First-principles data

We ran r2SCAN meta-GGA on orthorhombic Mo2C and found that its volume is 12.5 Å³ per atom. We ran r2SCANh on HgIn2Se4 (I-4, No. 82) and found that its volume is 29.3 Å³ per atom. Measurements on it find a volume of 28.00 Å³/atom (diffraction). We ran r2SCAN+D3 on scheelite-type PbMoO4 (remark: D3 may have made this false; the highest of several in any direction) and found that its LO phonon at Γ is 897 cm⁻¹. When spinel ZnCo2O4 is calculated with r2SCANh (remark: the highest polar mode's), the TO phonon at Γ is 688 cm⁻¹.